{"compound": "TiSiO4", "space_group": "P2/c", "method": "r²SCAN", "bulk elastic modulus [GPa]": 275}
{"compound": "Ba2LaNbO6", "space_group": "No. 87", "system": "-0.8% uniaxial strain along [100]", "method": "r²SCAN", "calculated electronic band gap [eV]": 3.58}
{"compound": "Hf4PdHg", "space_group": "P4/mmm", "method": "HSE", "volume [Å3/atom]": 20.6}
{"compound": "YScAl2N4", "space_group": "No. 12", "system": "+4.5% biaxial strain in the (001) plane, other dimensions held", "method": "HSE", "calculated minimum vertical band gap [eV]": 2.740}
{"compound": "Ag2HgGeTe2Se2", "space_group": "No. 5", "method": "mBJ", "electron band mass [m_0]": 0.08}
{"compound": "ordered Ga0.25Al0.75N", "space_group": "No. 115", "system": "+2% biaxial strain in the (100) plane, other dimensions held", "method": "GGA-PBEsol", "calculated electronic band gap [eV]": 2.93, "experiment": "Ga0.25Al0.75N (alloy, wurtzite, P63mc): band gap = 5.25 eV (film, 300 K, deep-UV photoluminescence)"}
{"compound": "PtPd2Li", "space_group": "No. 123", "method": "HSEsol", "electronic DOS in a window of about ±0.2 eV centered on the Fermi energy [states/eV per atom]": 0.607, "mean Fermi speed [10⁵ m/s]": 4.625, "VRH shear modulus G [GPa]": 57.51, "E_VRH [GPa]": 154.5, "C11 [GPa]": 212.2, "C12 [GPa]": 113.8}
{"compound": "HfRhPt", "space_group": "P63/mmc", "method": "r²SCAN", "bulk resistivity at room temperature [uOhm cm]": 44.8}
{"compound": "CaAl2PtPb", "space_group": "No. 42", "method": "r²SCAN", "length of lattice vector a [Å]": 6.009, "lattice parameter b [Å]": 6.027, "c-axis length [Å]": 12.02, "calculated density [g/cm^3]": 7.577, "⟨d_NN⟩ [Å]": 2.703, "average distance between Ca and its 16 nearest neighbours [Å]": 3.502}
{"compound": "Ta3Nb3As3Sb2P", "space_group": "No. 5", "method": "HSE", "energy relative to the composition-weighted average of TaNbAsP and TaNbAsSb in their Imm2 forms [meV atom⁻¹]": 40.26}
{"compound": "Sr2Ca2SbBiO", "space_group": "No. 107", "system": "-1% uniaxial strain along [001]", "method": "r²SCAN", "lowest zone-centre optic mode frequency (negative when imaginary) [1/cm]": 65.74}
{"compound": "HgPb2Sn2Te5", "space_group": "Imm2", "method": "HSE12", "electronic DOS in a window of about ±0.2 eV centered on the Fermi energy [states/eV per atom]": 0.111}
{"compound": "ordered Mg0.25Zn0.75O", "space_group": "No. 65", "system": "-0.8% uniaxial strain along [100]", "method": "PBE0", "calculated minimum vertical band gap [eV]": 3.874, "experiment": "Mg0.25Zn0.75O (alloy, wurtzite, P63mc): band gap = 3.8 eV (film, 300 K, optical absorption)"}
{"compound": "ordered In0.25Al0.75N", "space_group": "No. 156", "system": "+2.4% biaxial strain in the (0001) plane", "method": "HSE", "calculated minimum vertical band gap [eV]": 2.709}
{"compound": "Ta6SeS", "space_group": "Pm-3", "method": "HSE", "calculated electronic band gap [eV]": 0.00}
{"compound": "ordered In0.4Sc0.6N", "space_group": "No. 12", "system": "on the lattice of Y2Sc3N5", "method": "HSE", "calculated electronic band gap [eV]": 2.25}
{"compound": "Ca2ZnCd3Ga2Al2", "space_group": "No. 5", "method": "HSE", "volume [Å3/atom]": 21.9}
{"compound": "CdGaAsS", "space_group": "No. 160", "method": "r²SCAN", "calculated electronic band gap [eV]": 1.00}
{"compound": "Zr2N", "space_group": "No. 141", "system": "+4.5% biaxial strain in the (001) plane", "method": "HSEsol", "lowest zone-centre optic mode frequency (negative when imaginary) [1/cm]": 167.7}
{"compound": "ordered Mg0.5Hg0.5Te", "space_group": "No. 122", "system": "at 2 GPa", "method": "DFT-LDA", "calculated minimum vertical band gap [eV]": 0.725}
{"compound": "Li2Zn2AsP", "space_group": "No. 8", "method": "GGA-PBEsol", "heat of formation [eV per atom]": -0.51}
{"compound": "In2BiAs", "space_group": "I-42d", "method": "DFT-LDA", "C44 [GPa]": 29.23, "Poisson's ratio (Voigt–Reuss–Hill average)": 0.304, "polycrystalline P-wave velocity [km/s]": 3.400, "isotropic aggregate V_S [km/s]": 1.804, "elastic Debye temperature θ_D [K]": 189.5}
{"compound": "Ba2ZnF6", "space_group": "No. 164", "system": "+0.75% uniaxial strain along [0001]", "method": "r²SCAN", "strain energy [meV atom⁻¹]": 0.214, "uniaxial stress (tension positive) [GPa]": 0.632}
{"compound": "BaSrB2S5", "space_group": "P1", "method": "MACE-MPA-0 (machine-learned potential)", "volume [Å3/atom]": 27.2}
{"compound": "Ag3AuC4N4S4", "space_group": "No. 6", "method": "DFT-LDA", "remark": "doubtful: it includes the strain energy of another functional's geometry", "energy relative to the composition-weighted average of AgCNS and AuCNS in their Pnnm forms [meV atom⁻¹]": 6.705}
{"compound": "InGaYP3", "space_group": "P63mc", "method": "GAM", "volume [Å3/atom]": 26.1}
{"compound": "Li4AgBr5", "space_group": "No. 160", "method": "GGA-PBEsol", "elastic Debye temperature θ_D [K]": 142.3}
{"compound": "CsScO2", "space_group": "R-3m", "method": "SG4", "remark": "without LO-TO splitting", "ω_max(Γ) [1/cm]": 494}
{"compound": "HfNbCS", "space_group": "No. 187", "method": "vdW-DF2", "volume [Å3/atom]": 15.4}
{"compound": "Fr2LiTl3Cl6", "space_group": "No. 38", "method": "r²SCAN", "heat of formation [eV per atom]": -1.55}
{"compound": "Ti4NiGaC2", "space_group": "No. 187", "method": "DFT-LDA", "volume [Å3/atom]": 12.3}
{"compound": "ordered ZnSe0.125Te0.875", "space_group": "No. 156", "method": "PET-OMAD-S (machine-learned potential)", "lowest zone-centre optic mode frequency (negative when imaginary) [1/cm]": 20.50}